Volume: theory against experiment

### RbSmO2 (R-3m)
| source | value | notes |
|---|---|---|
| PBEsol | 17.6 Å³/atom | calculated |
| r2SCAN+rVV10 | 17.98 Å³/atom | calculated |
| r2SCAN | 18.17 Å³/atom | calculated |
| MACE-MPA-0 (machine-learned potential) | 18.71 Å³/atom | calculated |
| PBE | 18.61 Å³/atom | calculated |
| measured | 18.23 Å³/atom | diffraction |

### low-temperature Tl3PbBr5
| source | value | notes |
|---|---|---|
| r2SCAN+rVV10 | 32.26 Å³/atom | calculated |
| measured | 33.08 Å³/atom | diffraction |

### Ba2SmInSe5 (Cmc21)
| source | value | notes |
|---|---|---|
| LDA | 28.21 Å³/atom | calculated |
| HSE06 | 30.78 Å³/atom | calculated |
| PBEsol | 29.24 Å³/atom | calculated |
| r2SCAN | 30.83 Å³/atom | calculated |
| revPBE+D3 | 29.31 Å³/atom | calculated |
| PBE | 31.19 Å³/atom | calculated |
| PBE0 | 30.74 Å³/atom | calculated |
| r2SCAN+rVV10 | 30.1 Å³/atom | calculated |
| measured | 29.67 Å³/atom | 153 K, diffraction |

### rock-salt LaAs
| source | value | notes |
|---|---|---|
| revPBE+D3(BJ) | 28.4 Å³/atom | calculated |
| PBE+D4 | 29.02 Å³/atom | calculated |
| HSE06 | 29.54 Å³/atom | calculated |
| LDA | 27.91 Å³/atom | calculated |
| rVV10 | 30.26 Å³/atom | calculated |
| PBEsol | 28.52 Å³/atom | calculated |
| SevenNet-l3i5 (machine-learned potential) | 29.62 Å³/atom | calculated |
| RPBE | 30.49 Å³/atom | calculated |
| measured | 28.72 Å³/atom | diffraction |

### DyAsTe (Pnma)
| source | value | notes |
|---|---|---|
| r2SCAN | 25.21 Å³/atom | calculated |
| HSE06+D3 | 23.49 Å³/atom | calculated |
| r2SCAN+rVV10 | 24.83 Å³/atom | calculated |
| vdW-DF-cx | 24.38 Å³/atom | calculated |
| optB86b-vdW | 24.8 Å³/atom | calculated |
| measured | 24.71 Å³/atom | 153 K, diffraction |

### Hg3TeO6 (Ia-3)
| source | value | notes |
|---|---|---|
| r2SCAN | 15.65 Å³/atom | calculated |
| measured | 14.97 Å³/atom | diffraction |

### Rb2SbB3O8 (P21/c)
| source | value | notes |
|---|---|---|
| r2SCAN | 13.4 Å³/atom | calculated |
| r2SCANh | 13.3 Å³/atom | calculated |
| measured | 13.16 Å³/atom | 293 K, diffraction |

### KF (Fm-3m)
| source | value | notes |
|---|---|---|
| HSE06 | 19.34 Å³/atom | calculated |
| LDA | 17.16 Å³/atom | calculated |
| r2SCAN | 18.79 Å³/atom | calculated |
| PBE+SOC | 19.8 Å³/atom | calculated |
| r2SCAN-L | 18.7 Å³/atom | calculated |
| vdW-DF-cx | 19.16 Å³/atom | calculated |
| PBE0 | 19.3 Å³/atom | calculated |
| PBE | 19.89 Å³/atom | calculated |
| measured | 19.11 Å³/atom | diffraction |

### CeCu2Zn3 (P6/mmm)
| source | value | notes |
|---|---|---|
| r2SCAN | 16.38 Å³/atom | calculated |
| measured | 16.45 Å³/atom | diffraction |

### La2Ni5C3 (P4/mbm)
| source | value | notes |
|---|---|---|
| r2SCAN+rVV10 | 13.64 Å³/atom | calculated |
| r2SCAN | 13.77 Å³/atom | calculated |
| PBE | 14.02 Å³/atom | calculated |
| measured | 13.98 Å³/atom | diffraction |

### C4H6N4O3S2 (P-1)
| source | value | notes |
|---|---|---|
| SevenNet-l3i5+D3(BJ) (machine-learned potential) | 10.68 Å³/atom | calculated |
| r2SCAN+D3(BJ)-ATM | 10.58 Å³/atom | calculated |
| PET-MAD-S 1.6+D3(BJ) (machine-learned potential) | 10.55 Å³/atom | calculated |
| HSE06+D3(BJ) | 10.74 Å³/atom | calculated |
| HSE06+D3 | 10.75 Å³/atom | calculated |
| r2SCAN+D3(BJ) | 10.46 Å³/atom | calculated |
| r2SCAN+D4 | 10.53 Å³/atom | calculated |
| r2SCAN+rVV10 | 10.33 Å³/atom | calculated |
| measured | 10.81 Å³/atom | 100 K, diffraction |

### semseyite (Pb9Sb8S21)
| source | value | notes |
|---|---|---|
| SG4 | 24.35 Å³/atom | calculated |
| HSE06 | 27.24 Å³/atom | calculated |
| PET-OMat-S (machine-learned potential) | 27.54 Å³/atom | calculated |
| r2SCAN | 26.91 Å³/atom | calculated |
| PBEsol | 24.86 Å³/atom | calculated |
| measured | 25.10 Å³/atom | diffraction |

### sulvanite (Cu3VS4)
| source | value | notes |
|---|---|---|
| PBE0 | 20.26 Å³/atom | calculated |
| PBEsol | 18.85 Å³/atom | calculated |
| WC | 18.96 Å³/atom | calculated |
| r2SCAN | 19.43 Å³/atom | calculated |
| HSE06 | 20.32 Å³/atom | calculated |
| PBE | 20.04 Å³/atom | calculated |
| AM05 | 19.07 Å³/atom | calculated |
| LDA | 18.02 Å³/atom | calculated |
| measured | 19.59 Å³/atom | diffraction |

### CeAg2Si2 (I4/mmm)
| source | value | notes |
|---|---|---|
| r2SCAN | 19.26 Å³/atom | calculated |
| PBEsol | 18.37 Å³/atom | calculated |
| PET-OMat-S (machine-learned potential) | 19.18 Å³/atom | calculated |
| measured | 19.19 Å³/atom | diffraction |

### C6H4Cl2O2S (P21/c)
| source | value | notes |
|---|---|---|
| r2SCAN+rVV10 | 12.54 Å³/atom | calculated |
| measured | 13.02 Å³/atom | 100 K, diffraction |
| measured | 13.46 Å³/atom | 298 K, diffraction |

### C6H18Cl4N2Pd (P-1)
| source | value | notes |
|---|---|---|
| r2SCAN+rVV10 | 9.93 Å³/atom | calculated |
| measured | 10.49 Å³/atom | 298 K, diffraction |